Compound & Space group & Method & Remark & Result & experiment \\
\hline
monoclinic SbAsO₄ & P2₁/m & G0W0 with the Bethe-Salpeter equation (from r²SCAN) & estimated for the indirect exciton, with the direct one at 5.19 eV & computed E_g^opt (G0W0+BSE) 4.97 eV & - \\
cubic Lu₂ZnS₄ & Fd3̄m & G0W0 with the Wannier-Mott model (from r²SCAN) & with the binding by the Wannier-Mott model & computed E_g^opt (G0W0+BSE) 2.09 eV & Lu2ZnS4 (olivine type, Pnma): band gap = 3.7 eV \\
trigonal HgTc₂O₈ & P3̄ & G0W0 with the Bethe-Salpeter equation (from r²SCAN) & estimated for the indirect exciton, with the direct one at 3.19 eV & computed E_g^opt (G0W0+BSE) 3.07 eV & - \\
cubic MgZn₇Te₈ & F4̄3m & G0W0 with the Wannier-Mott model (from r²SCAN) & with the binding by the Wannier-Mott model & computed E_g^opt (G0W0+BSE) 2.59 eV & - \\
wurtzite aluminum phosphide & - & G0W0 with the Wannier-Mott model (from r²SCAN) & estimated for the indirect exciton, with the direct one at 3.54 eV, and with the binding by the Wannier-Mott model & computed E_g^opt (G0W0+BSE) 3.00 eV & AlP (zinc blende, F-43m): band gap = 2.43 eV (298 K) \\
hexagonal InAlO₃ & P6₃/mmc & G0W0 with the Bethe-Salpeter equation (from r²SCAN) & estimated for the indirect exciton, with the direct one at 4.89 eV & computed E_g^opt (G0W0+BSE) 4.46 eV & - \\
β-NaFeO2-type magnesium silicon nitride & - & G0W0 with the Bethe-Salpeter equation (from r²SCAN) & estimated for the indirect exciton, with the direct one at 6.37 eV & computed E_g^opt (G0W0+BSE) 5.92 eV & band gap = 5.6 eV (wurtzite-type superstructure, orthorhombic, powder, X-ray absorption and emission spectroscopy) \\
tetragonal GeSe₂ (germanium diselenide) & I4̄2d & G0W0 with the Wannier-Mott model (from r²SCAN) & with the binding by the Wannier-Mott model & computed E_g^opt (G0W0+BSE) 3.00 eV; lowest direct exciton energy (G0W0+BSE) 3.06 eV & GeSe2 (amorphous): optical gap = 2.2 eV (optical absorption) \\
cubic RbAu (rubidium auride) & Pm3̄m & G0W0 with the Wannier-Mott model (from r²SCAN) & estimated for the indirect exciton, with the direct one at 3.05 eV, and with the binding by the Wannier-Mott model & computed E_g^opt (G0W0+BSE) 1.51 eV & - \\
trigonal KPrCd₂S₄ & P3̄m1 & G0W0 with the Wannier-Mott model (from r²SCAN) & with the binding by the Wannier-Mott model; 4f levels left out & computed E_g^opt (G0W0+BSE) 3.09 eV; lowest direct exciton energy (G0W0+BSE) 3.09 eV & - \\